{"compound": "InGa7N8", "space_group": "Cm", "method": "r2SCAN", "V/N [Å³/atom]": 12}
{"compound": "monoclinic Fe₂Co₅", "space_group": "C2/m", "system": "neutral vacant Co site, Co-rich regime", "method": "r2SCAN", "formation enthalpy [eV]": 1.8}
{"compound": "tetragonal Ba₂O", "space_group": "P4/nmm", "system": "(102) slab", "method": "r2SCAN", "γ_surf [J m⁻²]": 0.3}
{"compound": "rhombohedral Mn₁₂Ge₅", "space_group": "R32", "method": "r2SCAN", "remark": "the magnetic order is undecided", "maximum on-site magnetic moment [Bohr magnetons]": 3.72, "magnetisation μ0M [T]": 0.65, "magnitude of the spin polarisation of the Fermi-level density of states [%]": 19, "energy of the lowest non-ferromagnetic order relative to the ferromagnetic state [meV per magnetic atom]": -80}
{"compound": "monoclinic Nb₂S₃", "space_group": "P2₁/m", "system": "(10-1) slab", "method": "r2SCAN+rVV10", "γ_surf [J m⁻²]": 0.4}
{"compound": "perovskite KZnF3", "space_group": "Pm-3m", "system": "start: r²SCAN", "method": "GW (G0W0 from r2SCAN)", "theoretical electronic band gap [eV]": 8.2}
{"compound": "tetragonal Sr₄Ti₃O₁₀", "space_group": "I4/mmm", "method": "HSE06", "theoretical electronic band gap [eV]": 3.4, "experiment": "Sr4Ti3O10 (I4/mmm): band gap 3.39 eV (film, 49.3 nm, in the basal plane, ellipsometry and reflectivity)"}
{"compound": "ZnAu2F8", "space_group": "P21/c", "method": "r2SCAN+rVV10", "density ρ [g/cm^3]": 6.90, "energy relative to competing phases [meV per atom]": -41, "cohesive energy [eV per atom]": 3.09}
{"compound": "tetragonal Y₃Si₆N₁₁", "space_group": "P4bm", "method": "r2SCAN", "crystal elongation from the Wulff construction": 1}
{"compound": "HgAl2S4", "space_group": "I-4", "system": "(102) surface", "method": "r2SCAN", "γ_surf [J m⁻²]": 0.6}
{"compound": "orthorhombic Cu₂ZnSiO₄", "space_group": "Pmn2₁", "system": "non-spin-polarized", "method": "r2SCAN", "V/N [Å³/atom]": 11}
{"compound": "Na2MnAs2", "space_group": "Ibam", "method": "r2SCAN", "modulus of elasticity in shear [GPa]": 10, "Young's modulus E [GPa]": 28}